Calculated properties

We ran PBEsol on rhombohedral AuLaO₂ [R3̄m, No. 166] and found that its lowest optical phonon at the zone centre (negative if imaginary) is 82.84 cm⁻¹.
When rhombohedral AlBN₂ [R3m, No. 160] (at a pressure of 1.5 GPa) is calculated with PBEsol on HSE06 bands with spin–orbit coupling, the electron mobility at 300 K (mean over directions) is 263.6 cm²/(V s), the electron mobility at 300 K (in the basal plane) is 229.2 cm²/(V s) and the electron mobility at 300 K (along c) is 332.5 cm²/(V s).
We ran r2SCAN on tetragonal Ba₂LaAgF₈ [I4/mmm, No. 139] (remark: without LO-TO splitting) and found that its highest zone-center phonon is 388 cm-1.
We ran PBEsol+D3 on Cd2AsCl [I-42d] and found that its hole mass (harmonic mean over directions) is 3.523 m_e, its elastic constant C11 is 40.96 GPa, its elastic constant C12 is 47.97 GPa, its elastic constant C13 is 44.90 GPa and its elastic constant C33 is 72.91 GPa.
When tetragonal ordered AlP₀.₈Sb₀.₂ [I4̄, No. 82] is calculated with GFN1-xTB (tight binding), the elastic Debye temperature is 406.8 K.
When rhombohedral YGaSe₃ [R3m, No. 160] is calculated with rev-vdW-DF2, the bulk modulus is 36 GPa.
When trigonal CaNi₂AgZn₂ [P3̄m1, No. 164] is calculated with HSE03, the density of states within about 0.2 eV of the Fermi level is 0.386 states/eV per atom, the shear modulus (Hill average) is 27.45 GPa, the Young's modulus (Hill average) is 72.53 GPa, the elastic constant C11 is 135.0 GPa, the elastic constant C12 is 72.57 GPa and the elastic constant C13 is 45.92 GPa.
When rhombohedral MgIn₂PbCl₆ [R3, No. 146] is calculated with PBEsol (remark: doubtful), the hole mass (harmonic mean over directions) is 4.180 m_e.
When SrAg2 (Imma) is measured, the volume is 25.57 Å³/atom (diffraction). We ran LDA on monoclinic SrAg₂ [C2/m, No. 12] and found that its volume is 23 Å³/atom.
When cubic Rh₇Ga [Fm3̄m, No. 225] is calculated with HSE06, the density of states within about 0.2 eV of the Fermi level is 0.817 states/eV per atom.
We ran LDA on monoclinic In₃GaP₂Sb₂ [C2/m, No. 12] (at the lattice parameters of In₃GaAs₂Sb₂) and found that its density of states within about 0.2 eV of the Fermi level is 0.514 states/eV per atom.
We ran r2SCAN on orthorhombic Ga₃AlPAs₃ [Pmm2, No. 25] (uniaxially strained by +1.5% along [010], zero transverse strain) and found that its lowest optical phonon at the zone centre (negative if imaginary) is 73.38 cm⁻¹.
When Al2Cu (I4/mcm) is measured, the Debye temperature is 402 K (single crystal, from elastic constants, pulse-echo-overlap elastic constants at 4.2 K). When fluorite-type Al₂Cu is calculated with PBEsol, the longitudinal speed of sound in a polycrystal is 6.599 km/s, the transverse speed of sound in a polycrystal is 3.774 km/s and the elastic Debye temperature is 498.7 K.
When monoclinic As₂SSe₂ [C2/m, No. 12] is calculated with rVV10, the formation energy is -0.1 eV/atom.
We ran r²SCAN+rVV10 on InSb3Se3Te3 [Pm] and found that its formation energy is -0.3 eV/atom.
When monoclinic CaO₂ [C2/c, No. 15] (-3% equibiaxial strain in (001)) is calculated with PET-OMat-S (machine-learned potential), the volume is 12 Å³/atom.
When triclinic BiSb₃P₄Te₄ [P1, No. 1] is calculated with M06-SX, the calculated smallest direct gap is 1.188 eV.
When LiGe2H3O5 [P1] is calculated with r2SCAN (remark: doubtful: two programs disagree under PBEsol), the lattice constant b is 6.281 Å.
When orthorhombic Cs₂MgI₃Br [Immm, No. 71] is calculated with GW (G0W0 from HSE06), the calculated band gap is 5.3 eV.
In experiments on unstrained NiTiO3 (R-3), the highest zone-centre phonon is 705 cm⁻¹ (powder, Raman spectroscopy). When ilmenite NiTiO₃ [R3̄, No. 148] (uniaxial [0001] strain of -0.5%) is calculated with B3LYP (remark: not the ground state; without LO-TO splitting), the highest zone-center phonon is 709 cm-1.
When LaHfNbO6 [P-31c] (+1% biaxial strain in the (0001) plane, other dimensions held) is calculated with HSE12+SOC, the calculated smallest direct gap is 5.809 eV.
When cubic MgTaCu₄ [F4̄3m, No. 216] is calculated with EAM (force field), the shear modulus (Hill average) is 38.26 GPa, the Young's modulus (Hill average) is 101.9 GPa, the elastic constant C11 is 134.5 GPa, the elastic constant C12 is 84.42 GPa, the elastic constant C44 is 50.83 GPa and the Poisson's ratio (Hill average) is 0.332.
We ran PBEsol on tetragonal CdAt₂ [I4̄2d, No. 122] and found that its elastic Debye temperature is 81.10 K.
When PbSnO3 (Fd-3m) at ambient pressure is measured, the band gap is 2.8 eV (powder, UV-vis diffuse reflectance). We ran r2SCAN on PbSnO3 [R-3] (at 9 GPa) and found that its calculated smallest direct gap is 3.110 eV.